Relaxed structures from a DFT study of interstitial P in CdS (F-43m)

They can include metastable forms and reference structures, such as a clean host or a free molecule. Learned potentials proposed many of the starting structures, and made any amorphous part.

A periodic cell (Cd27PS27, charge +1), relaxed in r2SCAN:
55
Lattice="-8.8163 0 8.8163 0 8.8163 8.8163 -8.8163 8.8163 0" pbc="T T T"
Cd -8.825 5.852 2.972
Cd -11.769 8.813 2.966
Cd -5.884 8.82 2.957
S -3.456 3.781 3.897
S -9.983 9.995 4.341
S -7.188 7.178 4.389
P -5.178 3.665 5.094
Cd -8.597 8.611 5.902
Cd -2.987 8.837 5.936
Cd -10.978 11.653 5.898
Cd -5.914 11.726 5.888
Cd -5.87 5.864 6.103
S -4.687 2.144 6.586
S -10.343 7.308 7.246
S -7.589 4.39 7.33
S -4.39 7.336 7.433
S -7.335 10.219 7.377
S -10.139 13.311 7.48
Cd -5.987 3.048 8.722
Cd -8.931 5.848 8.809
Cd -5.894 14.613 8.784
Cd -8.827 17.603 8.82
Cd -5.903 8.762 8.88
Cd -8.737 11.718 8.854
Cd -3.04 11.699 8.948
Cd -11.756 14.699 8.899
Cd -11.526 8.532 9.009
S -16.064 10.234 10.193
S -10.373 10.316 10.236
S -13.293 13.195 10.243
S -10.265 4.339 10.277
S -13.269 7.309 10.263
S -7.442 7.281 10.267
S -7.334 13.2 10.327
S -10.266 16.148 10.33
S -4.524 10.209 10.38
Cd -5.941 5.854 11.743
Cd -11.687 5.972 11.694
Cd -9.028 8.662 11.666
Cd -17.557 11.681 11.673
Cd -6.245 11.477 11.785
Cd -11.86 11.761 11.753
S -7.744 10.06 13.247
S -13.247 10.258 13.242
S -16.196 13.177 13.228
S -10.365 13.206 13.188
S -13.279 16.141 13.207
S -10.368 7.302 13.318
Cd -5.984 8.828 14.549
Cd -9.025 11.694 14.71
Cd -11.867 14.628 14.659
Cd -17.556 14.75 14.698
S -13.236 13.141 16.187
S -16.088 16.192 16.187
S -10.381 10.241 16.277
